First-principles data

formula	symmetry	case	theory	result	observed
CdHgS2	P-4m2	+1% uniaxial strain along [110]	PBEsol	unit-cell edge length a 4.162 Å; lattice parameter c 5.818 Å; crystallographic density D_x 6.215 g/cc; mean nearest-neighbor separation 2.534 Å; shortest Cd–X distance (X in the first shell) 2.529 Å; largest Cd–ligand distance in the first coordination shell 2.529 Å	-
MgSiP2 (magnesium silicon diphosphide)	Pna21, no. 33	-	HSE06@PBE	calculated energy gap 2.53 eV	MgSiP2 (chalcopyrite, I-42d): band gap = 2.34 eV (UV-vis-NIR transmittance)
MoBi2O6	Cmce, no. 64	P = 12 GPa	MACE-MPA-0 (machine-learned potential)	volume per atom 12.7 Å³ per atom	MoBi2O6 (Pca21) at ambient pressure: volume = 13.59 Å³/atom (diffraction)
Si2GeSn	P3m1	-	PBE	lowest zone-centre optic mode frequency (negative when imaginary) 57.77 cm-1	-